Simulation summary

HfZrS4 (C2/m), sheet, 1 layer | HSE06 | ionization potential: 6.9 eV
MoWSe4 (C2/m), two-dimensional (2D) nanosheet, 1L nanosheet | optB88-vdW | ionization potential: 5.5 eV
SnS (Pnma), (010)-oriented surface, d_slab = 6.0 Å | MS2 | ionization potential: 5.0 eV; vs measured: SnS (Pnma): ionisation energy 4.71 eV (single crystal, 300 K, XPS)
ZrHfSe4 (C2/m), two-dimensional (2D) nanosheet, 1L nanosheet | PBE0@PBE | ionization potential: 6.3 eV
In5P2AsSb2 (Cm), (010)-oriented surface, d_slab = 6.5 Å | r2SCAN | ionization potential: 5.1 eV
BiSb3SeS3Te2, sheet | PBE (remark: doubtful) | ionization potential: 5.8 eV
Hf3ZrS2Se4Te2, sheet | rev-vdW-DF2 (remark: doubtful) | ionization potential: 5.0 eV
Ge2Sb4Se3Te5 (Cm), two-dimensional (2D) nanosheet, 1L nanosheet | HSE06@PBE (remark: doubtful) | ionization potential: 5.6 eV
Sb2Te3 (R-3m), two-dimensional (2D) nanosheet, 1L nanosheet | r²SCAN+D3(BJ) | ionization potential: 5.0 eV
Ge5Si2C (P3m1), (11-20) surface, 7.5 Å film | PBE | ionization potential: 4.5 eV
α-GeSe, two-dimensional (2D) nanosheet, number of layers: 3 | optB88-vdW | ionization potential: 5.0 eV; vs measured: GeSe (orthorhombic (GeS-type, Pnma)): ionisation energy 5.47 eV (photoemission)
AlGaTe2, sheet | r2SCAN | ionization potential: 5.2 eV
Bi2Sb2Se3Te3 (Pm), two-dimensional (2D) nanosheet, 1L nanosheet | PBE+D4 (remark: doubtful) | ionization potential: 4.9 eV
Ga6Te3Se2S, two-dimensional (2D) nanosheet | HSE06@PBE (remark: doubtful) | ionization potential: 5.9 eV
wurtzite AlN (P63mc), (11-20) surface, 4.7 Å film | PBE | ionization potential: 5.4 eV; vs measured: AlN (P63mc): ionisation energy 9.5 eV (air-exposed epitaxial film, unchanged after sputter and anneal, synchrotron ARUPS)
SnGeSeTe (R3m), (010) surface, 4.2 Å film | optB88-vdW | ionization potential: 4.9 eV
Janus SnSSe (P3m1), sheet, 2 layers | HSE06@PBE (remark: doubtful) | ionization potential: 6.3 eV
Pb4S2SeTe (R3m), (11-20) surface, 6.6 Å film | r2SCAN | ionization potential: 4.8 eV
cubic Ag2O (Pn-3m), (111) surface, 5.4 Å film | PBEsol | ionization potential: 5.4 eV
MgO (Fm-3m), (110) surface, 4.5 Å film | r2SCAN | ionization potential: 4.6 eV; vs measured: MgO (Fm-3m): ionisation energy 6.7 eV (MIES)
wurtzite CdSe (P63mc), (10-10) surface, 3.7 Å film | HSE06@PBE | ionization potential: 6.1 eV; vs measured: CdSe (wurtzite, P63mc): ionisation energy 6.62 eV (photothreshold)
Al2SeS, neutral sulfur-site vacancy in a sheet, 36-atom host supercell | HSE06 | ionization potential: 6.0 eV
In2GaP2As (Imm2), (010) surface, 18.3 Å film | PBE | ionization potential: 5.0 eV
AlSb (F-43m), (110) surface, 13.2 Å film | PBE | ionization potential: 4.8 eV; vs measured: ionisation energy 5.22 eV (single crystal, (110) face, 2e+17 carriers per cm³, 300 K, p-type, photoemission threshold)